First-principles data

Compound & Space group & Case & measured & Method & Remark & Result \\
\hline
Rb$_2$LiAgBr$_2$Cl$_2$ & #25 & - & - & CAM-B3LYP & - & onset of the high-absorption region (α ≥ 10/μm) 8.034 eV; reflectivity at 589 nm 5.510 %; refractive index at 589 nm 1.613; extinction coefficient κ (λ = 589 nm) 0.000; refractive index at 193 nm 1.771; extinction coefficient κ (λ = 193 nm) 0.000 \\
orthorhombic SiS2 & Ibam & - & - & RS-DDH & doubtful: the result may owe much to the strain of another method's geometry & onset of the high-absorption region (α ≥ 10/μm) 6.096 eV; reflectivity at 589 nm 11.53 %; refractive index at 589 nm 2.029; refractive index at 193 nm 2.663; extinction coefficient κ (λ = 193 nm) 0.293 \\
Ga2Se3 & Pnma & - & Ga2Se3 (F-43m): refractive index = 2.7 (Wemple-DiDomenico fit to the index from reflectance below the gap) & HSE06 & - & onset of the high-absorption region (α ≥ 10/μm) 3.208 eV; reflectivity at 589 nm 22.13 %; refractive index at 589 nm 2.777; extinction coefficient κ (λ = 589 nm) 0.001; refractive index at 193 nm 2.618; extinction coefficient κ (λ = 193 nm) 1.919 \\
ScGaN2 & P-3m1 & - & - & HSE06 & - & onset of the high-absorption region (α ≥ 10/μm) 2.969 eV; reflectivity at 589 nm 26.00 %; refractive index at 589 nm 3.080; extinction coefficient κ (λ = 589 nm) 0.040; refractive index at 193 nm 2.939; extinction coefficient κ (λ = 193 nm) 1.536 \\
Cu$_2$SiSe$_3$ & #9 & - & - & LC-ωPBE & - & onset of the high-absorption region (α ≥ 10/μm) 6.504 eV; reflectivity at 589 nm 15.00 %; refractive index at 589 nm 2.264; extinction coefficient κ (λ = 589 nm) 0.000; refractive index at 193 nm 3.125; extinction coefficient κ (λ = 193 nm) 0.070 \\
Sc$_2$VAsO$_8$ & #82 & - & - & TASK & - & onset of the high-absorption region (α ≥ 10/μm) 3.497 eV; reflectivity at 589 nm 14.89 %; refractive index at 589 nm 2.256; extinction coefficient κ (λ = 589 nm) 0.000; refractive index at 193 nm 2.526; extinction coefficient κ (λ = 193 nm) 0.766 \\
ordered Mg$_{0.4}$Hg$_{0.6}$Se & #119 & on the lattice of Mg2Hg3S5 & - & PBEsol & - & onset of the high-absorption region (α ≥ 10/μm) 2.091 eV; reflectivity at 589 nm 28.63 %; refractive index at 589 nm 3.223; extinction coefficient κ (λ = 589 nm) 0.479; refractive index at 193 nm 2.274; extinction coefficient κ (λ = 193 nm) 2.084 \\
orthorhombic MgSiN2 & Pna21 & at 2 GPa & - & r2SCAN & - & onset of the high-absorption region (α ≥ 10/μm) 6.075 eV; reflectivity at 589 nm 11.69 %; refractive index at 589 nm 2.039; extinction coefficient κ (λ = 589 nm) 0.000; refractive index at 193 nm 2.935; extinction coefficient κ (λ = 193 nm) 0.526 \\